First-principles data

Formula	Space group	System	Theory	Result	measured
Al4CO4	Cmc2_1	(001) biaxial strain, ε = -1%	DFT-HSE06	lattice constant a 5.676 Å; b 8.466 Å; c-axis lattice parameter 9.173 Å; crystal density 2.771 g cm⁻³; mean nearest-neighbour (NN) spacing 1.793 Å; minimum distance from C to its nearest neighbors 1.890 Å	Al4CO4 (Cmc21): a = 5.76, b = 8.537, c = 9.121 Å (diffraction, on the paper's own axes)
SnIn3Au3Co	Pmm2	spin polarization neglected	DFT-PBEsol	lattice constant a 3.531 Å; b 4.259 Å; c-axis lattice parameter 10.31 Å; crystal density 11.92 g cm⁻³; mean nearest-neighbour (NN) spacing 2.725 Å	-